First-principles data

1. GaInN₄Sc₂ (P3m1): MACE-MPA-0+D3(BJ) (machine-learned potential) volume 14 A^3/atom
2. ZrTiBr8 (P2): rVV10 volume 31 A^3/atom
3. cubic AuBiCa: DFT (r2SCAN) volume 27 A^3/atom [measured: volume = 26.80 Å³/atom (diffraction)]
4. CsF₆Fe (R3̄m): MACE-MPA-0+D3(BJ) (machine-learned potential) (remark: doubtful: it relaxed to a cell whose proportions differ from the given one's by over 8%) volume 19 A^3/atom
5. AlB2-type B₂Mn (P6/mmm): DFT (LDA) volume 7 A^3/atom [measured: volume = 7.93 Å³/atom (diffraction)]
6. IrPt₁₀Rh (C2/m): DFT-PBEsol volume 15 A^3/atom
7. Na₃P₂SbSr₃ (P6̄2m): PET-OMAD-S (machine-learned potential) volume 27 A^3/atom
8. Cu₅SbTi (P4/mmm): DFT (r2SCAN) volume 15 A^3/atom
9. SrH4O2Cl2 (C2/m): DFT (LDA) volume 15 A^3/atom [measured: SrH4O2Cl2 (C2/c): volume = 13.23 Å³/atom (2 K, diffraction)]
10. VZr2Se6 (P-31m): rVV10 volume 24 A^3/atom
11. scheelite-type O₄RbTc (I4₁/a): DFT (LDA) volume 17 A^3/atom [measured: volume = 18.70 Å³/atom (diffraction)]
12. CdCsP (P4/nmm): TM volume 29 A^3/atom
13. Ti2CSi (Pmc21): r2SCAN+D3(BJ) volume 12 A^3/atom
14. NiW (Cmcm): hybrid DFT (HSE06) volume 13 A^3/atom
15. cristobalite-type GeO₂ (P4₁2₁2): hybrid DFT (HSE06) volume 16 A^3/atom [measured: GeO2 (P42/mnm): volume = 9.23 Å³/atom (diffraction)]
16. AlGaN2 (Cm): PET-OMAD-S (machine-learned potential) volume 11 A^3/atom